Computed values

* trigonal Ga5MnLa3O14 (space group P321): r2SCAN+U and HSE06 elastic constant (C11) 203 GPa, elastic constant (C12) 117 GPa, elastic constant (C13) 104 GPa, elastic constant (C33) 263 GPa, elastic constant (C44) 54.4 GPa, elastic constant (C14) -12.6 GPa
* MgCd4Se5 (space group R3m), electrons: HSE06 with spin–orbit coupling highest power factor over relaxation time (300 K) 1.5 ×10¹⁰ W/(m K² s), highest power factor over relaxation time (600 K) 3.9 ×10¹⁰ W/(m K² s), highest power factor over relaxation time (900 K) 6.9 ×10¹⁰ W/(m K² s)
* monoclinic Li2SnO6H6 (space group P21/c), holes: HSE06 with spin–orbit coupling (remark: The holes are so heavy that they may hop rather than move in bands, which the calculation assumes) Seebeck coefficient at 300 K (doping 1e+18 per cm³) 730 μV/K, Seebeck coefficient at 300 K (doping 1e+19 per cm³) 532 μV/K, Seebeck coefficient at 300 K (doping 1e+20 per cm³) 336 μV/K, Seebeck coefficient at 300 K (doping 1e+21 per cm³) 154 μV/K
* monoclinic Cr2CaO7 (space group P21): DFT (r2SCAN) elastic constant (C46) 1.4 GPa
* monoclinic SrVAs2O8 (space group C2/m): r2SCAN+U energy above hull 30 meV/atom, density 4.25 g/cm³
* triclinic In2TeS5 (space group P1): r2SCAN and r2SCAN+rVV10 (remark: signs depend on the cell's orientation) ions' part of the Pockels coefficient (r13) 4.37 pm/V, ions' part of the Pockels coefficient (r31) 4.07 pm/V, ions' part of the Pockels coefficient (r53) 3.86 pm/V, ions' part of the Pockels coefficient (r33) -2.26 pm/V, ions' part of the Pockels coefficient (r11) 1.21 pm/V, ions' part of the Pockels coefficient (r23) 1.27 pm/V
* scheelite-type VLuO4 (space group I41/a): DFT (r2SCAN) static permittivity 15.9
* orthorhombic Ti2ZrN4 (space group Cmcm): r2SCAN with spin–orbit coupling (remark: The undoped crystal's own electrons and holes change the coefficient by 10 μV/K or more up to 10²¹ per cm³ at 300 K, up to 10²¹ at 600 K and up to 10²¹ at 900 K, and the second set's often at heavier doping and lower temperature too. Those values hang on the overlap, and on giving electrons and holes the same relaxation time. r2SCAN can close a real gap. HSE06 gives these bands no gap) undoped carriers of each sign (300 K) 4.2e+20 per cm³, undoped carriers of each sign (600 K) 4.5e+20 per cm³, undoped carriers of each sign (900 K) 5.1e+20 per cm³
* tetragonal MoFe3Sr4O12 (space group P4/mmm): r2SCAN+U (remark: has imaginary modes; without LO-TO splitting) top optical phonon 866 cm⁻¹
* tetragonal TaTe4 (space group P4/mcc): r2SCAN with spin–orbit coupling (remark: The undoped crystal's own electrons and holes change the coefficient by 10 μV/K or more up to 10²¹ per cm³ at 300 K, up to 10²¹ at 600 K and up to 10²¹ at 900 K, and the second set's often at heavier doping and lower temperature too. Those values, of which some even have their sign reversed, hang on the overlap, and on giving electrons and holes the same relaxation time. r2SCAN can close a real gap. HSE06 gives these bands no gap) undoped conductivity over relaxation time (a, 300 K) 73 ×10¹⁸ per Ω m s, undoped conductivity over relaxation time (a, 600 K) 73 ×10¹⁸ per Ω m s, undoped conductivity over relaxation time (a, 900 K) 73 ×10¹⁸ per Ω m s, undoped conductivity over relaxation time (c, 300 K) 180 ×10¹⁸ per Ω m s, undoped conductivity over relaxation time (c, 600 K) 180 ×10¹⁸ per Ω m s, undoped conductivity over relaxation time (c, 900 K) 170 ×10¹⁸ per Ω m s
* hexagonal Rh2Rb3Br9 (space group P63/mmc): r2SCAN+rVV10 rms displacement at 298 K (Rb, c) 0.191 Å, rms displacement at 298 K (Rb, perpendicular to c) 0.177 Å, rms displacement at 298 K (Rh, c) 0.138 Å, rms displacement at 298 K (Rh, perpendicular to c) 0.118 Å, rms displacement at 298 K (Br, c) 0.167 Å, rms displacement at 298 K (Br, perpendicular to c) 0.154 Å
* rhombohedral ZnCd4O5 (space group R3m), conduction-band electrons: r2SCAN with spin–orbit coupling (remark: The undoped crystal's own electrons and holes change the coefficient by 10 μV/K or more up to 10¹⁸ per cm³ at 300 K, up to 10¹⁹ at 600 K and up to 10¹⁹ at 900 K, and the second set's often at heavier doping and lower temperature too. Those values hang on the gap, and on giving electrons and holes the same relaxation time. r2SCAN usually makes a gap too narrow. HSE06 gives these bands a gap of 1.08 eV) highest power factor over relaxation time (with a coefficient of at least 100 microvolt per K, 600 K) 2.7 ×10¹⁰ W/(m K² s), highest power factor over relaxation time (with a coefficient of at least 100 microvolt per K, 900 K) 5.3 ×10¹⁰ W/(m K² s)
* tetragonal SnCrSbO6 (space group P42nm): r2SCAN+U rms displacement at 298 K (Cr, c) 0.048 Å, rms displacement at 298 K (Cr, perpendicular to c) 0.055 Å, rms displacement at 298 K (Sn, c) 0.046 Å, rms displacement at 298 K (Sn, perpendicular to c) 0.055 Å, rms displacement at 298 K (Sb, c) 0.044 Å, rms displacement at 298 K (Sb, perpendicular to c) 0.051 Å
* tetragonal SrHBr (space group P4/nmm), conduction-band electrons: r2SCAN with spin–orbit coupling highest power factor over relaxation time (300 K) 4.0 ×10¹⁰ W/(m K² s), highest power factor over relaxation time (600 K) 14 ×10¹⁰ W/(m K² s), highest power factor over relaxation time (900 K) 30 ×10¹⁰ W/(m K² s)
* BaCu2(AsO4)2 (space group P21/c): DFT (r2SCAN) mean on site force constant (Ba) 81 N/m, mean on site force constant (Cu) 196 N/m, mean on site force constant (As) 744 N/m, mean on site force constant (O) 251 N/m
* monoclinic MgBaB2O5 (space group P21/c), temperature: 600 K: DFT (r2SCAN) frequency below which heat is carried in 100 nm grains (50%) 54 cm-1, frequency below which heat is carried in 100 nm grains (90%) 294 cm-1
* orthorhombic CrOCl (space group Pmmn): r2SCAN+U+rVV10 and HSE06 static permittivity 6.6
* HgZnSe2 (space group Pna21): r2SCAN with spin–orbit coupling (remark: The undoped crystal's own electrons and holes change the coefficient by 10 μV/K or more up to 10¹⁸ per cm³ at 600 K and up to 10¹⁹ at 900 K, and the second set's often at heavier doping and lower temperature too. Those values, of which some even have their sign reversed, hang on the gap, and on giving electrons and holes the same relaxation time. r2SCAN usually makes a gap too narrow. HSE06 gives these bands a gap of 0.96 eV) undoped Seebeck coefficient with scattering by density of states (300 K) -743 μV/K, undoped Seebeck coefficient with scattering by density of states (600 K) -353 μV/K, undoped Seebeck coefficient with scattering by density of states (900 K) -226 μV/K
* tetragonal Bi5Co5Nb4 (space group I-4), temperature: 300 K: DFT (r2SCAN) lattice thermal conductivity (a) 7.0 W/(m K), lattice thermal conductivity (b) 7.0 W/(m K), lattice thermal conductivity (c) 8.1 W/(m K)
* monoclinic SnZrSr2O6 (space group P21/c): DFT (r2SCAN) electron Frohlich coupling 2.27, electron polaron binding 156 meV, electron polaron mass 0.92 m_e, mean longitudinal polar phonon 67 meV
* D022 VAl3 (space group I4/mmm): DFT (r2SCAN) percent change of axes for 1 percent of volume (a) 0.33, percent change of axes for 1 percent of volume (c) 0.34
* monoclinic PdSrF5 (space group C2/c): r2SCAN and HSE06 highest polar longitudinal frequency 655 cm-1
* melilite-type V2CoK2O7: r2SCAN+U mean on site force constant (K) 38 N/m, mean on site force constant (Co) 205 N/m, mean on site force constant (V) 804 N/m, mean on site force constant (O) 247 N/m
* orthorhombic SnTb2S5 (space group Pbam): DFT (r2SCAN) volume 21.0 Å³ per atom [expt.: volume = 20.64 Å³/atom (293 K, diffraction)]
* triclinic Mo5Cu4O17 (space group P-1): DFT (r2SCAN) static permittivity 17.2
* trigonal MnNiCa2O6 (space group P312): hybrid DFT (HSE06) electronic permittivity 4.53, refractive index 2.13, birefringence 0.649, reflectance below the gap 0.130, electronic polarisability 16.0 Å³ per formula unit
* CaCoAs2O7 (space group P21/c): hybrid DFT (HSE06) electronic permittivity 3.08, refractive index 1.75, birefringence 0.029, reflectance below the gap 0.075, electronic polarisability 14.1 Å³ per formula unit
* orthorhombic CaGe3S4 (space group Cmcm), holes: r2SCAN with spin–orbit coupling (remark: The undoped crystal's own electrons and holes change the coefficient by 10 μV/K or more up to 10¹⁸ per cm³ at 900 K, and the second set's often at heavier doping and lower temperature too. Those values hang on the gap, and on giving electrons and holes the same relaxation time. r2SCAN usually makes a gap too narrow. HSE06 gives these bands a gap of 1.10 eV) highest power factor over relaxation time (with a coefficient of at least 100 microvolt per K, 300 K) 2.4 ×10¹⁰ W/(m K² s), highest power factor over relaxation time (with a coefficient of at least 100 microvolt per K, 600 K) 6.0 ×10¹⁰ W/(m K² s)
* spinel Al2ZnS4: DFT (r2SCAN) vibrational free energy (50 K) 49 meV/atom, vibrational free energy (100 K) 47 meV/atom, vibrational free energy (200 K) 37 meV/atom, vibrational free energy (298 K) 17 meV/atom, vibrational free energy (600 K) -83 meV/atom, vibrational free energy (1000 K) -274 meV/atom
* TaNb(PO4)3 (space group R3c): hybrid DFT (HSE06) electronic permittivity 3.07, refractive index 1.75, birefringence 0.019, reflectance below the gap 0.075, electronic polarisability 23.9 Å³ per formula unit
* X2-Lu2SiO5 (space group C2/c): DFT (r2SCAN) (remark: without LO-TO splitting) top optical phonon 1005 cm⁻¹
* orthorhombic SnSr2Se3 (space group Immm), conduction-band electrons: r2SCAN with spin–orbit coupling highest power factor over relaxation time (300 K) 23 ×10¹⁰ W/(m K² s), highest power factor over relaxation time (600 K) 62 ×10¹⁰ W/(m K² s), highest power factor over relaxation time (900 K) 97 ×10¹⁰ W/(m K² s)